First-principles data

SrPdO2 (space group P4/mmm, no. 123) was studied in PBEsol, where its calculated band gap E_g equals 0.0 eV. Within r²SCAN+rVV10, Ce3InO (space group Pm-3m, no. 221) is found to have a calculated band gap E_g of 0.0 eV. hexagonal YAlO3 (space group P63/mmc) was studied in HSE06@PBE, where its calculated band gap E_g equals 5.4 eV. Within GW (G0W0 from PBE), ordered In0.5Al0.5Sb (space group P3m1, no. 156) is found to have a calculated band gap E_g of 1.0 eV. B20 CoSi (space group P2_13, no. 198) ((001) in-plane biaxial strain of -2%) was studied in PW91, where its calculated band gap E_g equals 0.0 eV. Within LDA, ordered AlP0.5As0.5 (space group P3m1, no. 156) (+2.4% [1-100]/[0001] shear strain) is found to have a calculated band gap E_g of 1.7 eV. ordered ScGa0.5Al0.5O3 (space group R3, no. 146) (at p = 10 GPa) was studied in PBE, where its calculated band gap E_g equals 5.0 eV. Within GW (G0W0 from PBE), zinc-blende HfC (space group F-43m, no. 216) (remark: doubtful: the step to a band edge, which was taken from another method's bands, may not hold here) is found to have a calculated band gap E_g of 0.6 eV. zinc-blende AlP ((001) in-plane biaxial strain of -1.6%) was studied in HSE06, where its calculated band gap E_g equals 2.2 eV. In the lab, unstrained AlP (F-43m) shows a band gap of 2.45 eV (300 K, indirect absorption edge). Ga7PAs6 (space group R3, no. 146) (at the lattice parameters of In7PAs6) was studied in LDA, where its calculated band gap E_g equals 0.0 eV. Within HSEsol, an ultrathin sheet of CoVS2Br2 (+0.75% equibiaxial in-plane strain) is found to have a calculated band gap E_g of 0.0 eV. Sn2GeSe6 (space group P-31m, no. 162) (+2.4% biaxial strain parallel to (0001), zero out-of-plane strain) was studied in LDA, where its calculated band gap E_g equals 0.2 eV. Within HSE06@PBE, ReAg2Cl6 (space group R-3, no. 148) (remark: not the ground state) is found to have a calculated band gap E_g of 2.4 eV. Within HSE06@PBE, In2Hf2O7 (space group C2/m, no. 12) is found to have a calculated band gap E_g of 4.2 eV. ordered WS0.75Se1.25 (space group P3m1, no. 156) ((0001) in-plane biaxial strain of -1%) was studied in HSE06@PBE, where its calculated band gap E_g equals 1.2 eV. Within PBE, RuCoAl2 (space group Fm-3m, no. 225) is found to have a calculated band gap E_g of 0.0 eV. Within LDA (VWN), ZrCuSi2 (space group P4/nmm, no. 129) is found to have a calculated band gap E_g of 0.0 eV. Within optB86b-vdW, RuAlN (space group P4/nmm, no. 129) is found to have a calculated band gap E_g of 0.0 eV. Within WC, W7Ta (space group C2/m, no. 12) is found to have a calculated band gap E_g of 0.0 eV. Ga3N2As (space group I-4m2) (-4.5% biaxial strain in the (100) plane) was studied in LDA (VWN), where its calculated band gap E_g equals 0.0 eV. ZrTaTi2Si4 (space group Cmmm, no. 65) ((001) in-plane biaxial strain of -0.75%) was studied in PBEsol, where its calculated band gap E_g equals 0.0 eV. Within rev-vdW-DF2, MoSnS2Te2 (space group P-6m2) is found to have a calculated band gap E_g of 0.0 eV. Within HSE06@PBE, zero-dimensional perovskite Cs4PbBr6 (space group R-3c) is found to have a calculated band gap E_g of 4.8 eV. Measurements on Cs4PbBr6 (R-3c) find an optical gap of 3.6 eV (powder, 295 K, diffuse reflectance). Ti3CN2 (space group C2/m, no. 12) ((001) in-plane biaxial strain of -1%) was studied in PBEsol, where its calculated band gap E_g equals 0.0 eV.